First-principles data

MACE-MPA-0 (machine-learned potential) predicts that YSb2O4Cl (space group #123) has a volume per atom of 15.8 A^3/atom.
LDA gives Zr6SnBi2 (space group P-62m) a density of states within about 0.2 eV of the Fermi energy of 0.467 states/eV per atom.
r²SCAN predicts that ZrSrO3 (space group #62) (+1% biaxial strain in the (100) plane) has a volume per atom of 14.1 A^3/atom. In experiments on unstrained ZrSrO3 (Pnma), the volume is 13.79 Å³/atom (diffraction).
GGA-PBEsol gives SnCd3Se4 (space group I4/mmm) (-1% biaxial strain in the (001) plane) a volume per atom of 22.9 A^3/atom.
HSE predicts that CuV2O6 (space group P-1) (-2.4% biaxial strain in the (001) plane, other dimensions held) has a net magnetic moment μ of 0.11 Bohr magnetons per atom.
PET-OMat-S (machine-learned potential) gives Ir13Cr3 (space group #38) a compression modulus of 294 GPa.
GGA-PBEsol predicts that Zn2Pd (space group #12) has a volume per atom of 13.8 A^3/atom.
r2SCAN+D3(BJ) gives C40 TiSi2 (+1% biaxial strain in the (10-10) plane) a volume per atom of 13.9 A^3/atom. Experimentally, unstrained TiSi2 (Fddd) has a volume of 14.14 Å³/atom (diffraction).
GGA-PBEsol predicts that alpha2-AlTi3 (-1% biaxial strain in the (11-20) plane) has a strain energy of 2.176 meV per atom and an average in-plane normal stress (+ tensile, − compressive) of -2.272 GPa.
r²SCAN gives L10 NiFe a net magnetic moment μ of 1.71 Bohr magnetons per atom. Experiment gives Fe0.5Ni0.5 (alloy, Fm-3m) a saturation moment per atom of 1.69 μB (experimental value quoted from Swartzendruber et al.).
PBEsol+DMFT gives MgPdCs2Br6 (space group #139) a largest screened d-shell local moment in the paramagnetic phase of 0.000 μ_B and a largest equal-time local magnetic moment of any d shell of 0.809 μ_B.
GAM predicts that Cu2ScLaO4 (space group #164) (remark: doubtful) has an orientationally averaged effective hole mass (harmonic average) of 1.718 m_e.
PET-MAD-S 1.6+D3(BJ) (machine-learned potential) gives ordered AlP0.2Sb0.8 (space group #160) (+1% biaxial strain in the (0001) plane) a volume per atom of 27.6 A^3/atom.
HSE gives CrCaH6 (space group #148) a theoretical E_g of 0.00 eV.
PET-OMAD-S (machine-learned potential) gives ordered La4PtSeTe0.5S1.5 (space group #12) (-0.75% biaxial strain in the (100) plane) a volume per atom of 26.6 A^3/atom.
WC predicts that Mn3Si (space group #223) (on the lattice of Mo3Si) has a density of states within about 0.2 eV of the Fermi energy of 1.881 states/eV per atom, a DOS spin polarization near E_F of -6.60 % and a highest spin moment of any atom of 2.531 μ_B. Measurements on unstrained Mn3Si (DO3, Fm-3m) find an ordered moment of 0.19 μB (for Mn, A,C site).
HSE06@PBE predicts that Cd2As3I (space group #15) (+2% biaxial strain in the (010) plane) has a theoretical direct gap E_g,dir of 1.723 eV.
SOGGA predicts that In3PAsSb (space group Pm) (-1.2% uniaxial strain along [100]) (remark: doubtful) has a k (589 nm) of 1.540.
r²SCAN predicts that NiCrYBaO5 (space group #99) has a volume per atom of 12.6 A^3/atom.
GFN1-xTB (tight binding) predicts that GaIn2BN4 (space group #38) (remark: doubtful: it relaxed to a cell whose proportions differ from the given one's by over 8%) has a volume per atom of 12.9 A^3/atom.
r2SCAN+rVV10 predicts that Pt2TiSe5Te (space group #156) has a density of states within about 0.2 eV of the Fermi energy of 0.163 states/eV per atom, a G_H of 24.25 GPa, a Young's modulus (Voigt–Reuss–Hill average) of 60.07 GPa, an elastic stiffness constant C11 of 140.2 GPa, an elastic stiffness constant C12 of 43.08 GPa and an elastic stiffness constant C13 of 22.71 GPa.
PET-OMAD-S (machine-learned potential) gives Nb3Au2 (space group I4/mmm) (+3% uniaxial strain along [001], other dimensions held) a strain energy of 11.97 meV per atom and a uniaxial tensile stress (negative in compression) of 7.079 GPa.
r2SCAN+rVV10 gives Ba6Bi3Se2 (space group I4/mmm) a theoretical E_g of 0.00 eV.
HSE predicts that Al2Sc2BaO7 (space group #176) (at 4.5 GPa) has a theoretical E_g of 6.53 eV.
mBEEF predicts that MgGeP2 (space group #43) has a theoretical E_g of 2.04 eV. In experiments on MgGeP2 (sphalerite, F-43m), the band gap is 2.0 eV.
r²SCAN predicts that cotunnite HfO2 (-1.5% biaxial strain in the (001) plane) has a volume per atom of 9.6 A^3/atom. In the lab, unstrained HfO2 (P21/c) shows a volume of 11.53 Å³/atom (diffraction).
GGA-PBEsol gives Co6Ir3MoNb2 (space group #47) (+1.2% biaxial strain in the (001) plane) a density of states within about 0.4 eV of the Fermi energy of 0.866 states/eV per atom, a DOS spin polarization near E_F of -2.30 %, a highest spin moment of any atom of 0.167 μ_B, a strain energy of 5.072 meV per atom and an average in-plane normal stress (+ tensile, − compressive) of 5.346 GPa.
GGA-PBEsol gives PdCo2Fe5 (space group #160) a density of states within about 0.2 eV of the Fermi energy of 0.941 states/eV per atom, a DOS spin polarization near E_F of -62.25 % and a highest spin moment of any atom of 2.755 μ_B.
HSE gives ordered Ta0.25Nb0.75AsSe (space group #5) a density of states within about 0.4 eV of the Fermi energy of 0.386 states/eV per atom.
HSE predicts that TaMnPd6 (space group P4/mmm) (at 10 GPa) has a density of states within about 0.2 eV of the Fermi energy of 0.202 states/eV per atom, a DOS spin polarization near E_F of 17.23 % and a highest spin moment of any atom of 4.441 μ_B.
HSE gives AuSn3Nb8C4 (space group #44) (at 6 GPa) a volume per atom of 15.0 A^3/atom.
r²SCAN predicts that SbGaO2Se (space group #99) has an absorption edge at α = 10 μm⁻¹ of 2.506 eV, an optical reflectance for 589 nm light of 30.57 %, a refractive index at a wavelength of 589 nm of 3.471, a k (589 nm) of 0.084, a refractive index at a wavelength of 193 nm of 1.824 and a k (193 nm) of 1.842.